{"formula": "Ca3(BO3)2", "sg": "Pnnm", "xc": "HSE06", "calculated band gap [eV]": 6.2}
{"formula": "tetragonal Ag2 Cu1 Ta1 Te4(100) surface", "sg": "P-42m", "xc": "r²SCAN+rVV10", "ionization potential [eV]": 4.5}
{"formula": "La2ZnTiO6", "sg": "P21/c", "xc": "HSE06", "calculated least direct gap [eV]": 4.69, "experimental value": "band gap 3.9 eV (powder, diffuse reflectance)"}
{"formula": "orthorhombic B2 Fe5", "sg": "Cmmm", "xc": "r2SCAN", "volume [Å³ per atom]": 10}
{"formula": "rhombohedral Pb4 S5 Sn1", "sg": "R-3m", "xc": "HSE06", "highest vibration at Γ, without the longitudinal shift, in HSE06 [cm⁻¹]": 240}
{"formula": "monoclinic As1 La1 O3", "sg": "P21/m", "case": "carriers: holes", "xc": "HSE06 with spin-orbit coupling where it matters, at 300 K", "density-of-states mass of the holes in HSE06 [mₑ]": 3.11}
{"formula": "trigonal Ca1 Mg2 N2", "sg": "P-3m1", "xc": "r2SCAN", "lattice thermal conductivity in its best direction at 300 K by the Boltzmann equation in r2SCAN [W/(m K)]": 16.29}
{"formula": "rhombohedral Cr1 Te6 Ti3(2-1-16) surface", "sg": "R-3", "xc": "r2SCAN", "work function [eV]": 4.8}
{"formula": "cubic N3 Ti4", "sg": "Pm-3m", "xc": "r2SCAN", "density [g/cm³]": 5.17, "energy above competing phases [meV/atom]": 108, "cohesive energy [eV/atom]": 6.39, "states at Fermi level [per eV per atom]": 0.61}
{"formula": "rhombohedral Li1 Sb2 Te4", "sg": "R-3m", "xc": "r²SCAN, from the Fermi surface", "mean plasma frequency [eV]": 3.25}
{"formula": "monoclinic Ba2 Sn1 Te3", "sg": "C2/m", "case": "temperature: 600, bands: hse06, carriers: electrons, doping: 19", "xc": "strained cells' levels (r²SCAN, without spin-orbit coupling)", "electrons' deformation potential [eV]": 3.1}
{"formula": "monoclinic Bi1 Cl6 Er1", "sg": "C2", "xc": "r²SCAN+rVV10", "remark": "4f moments left out", "net moment [μB per atom]": 0.0}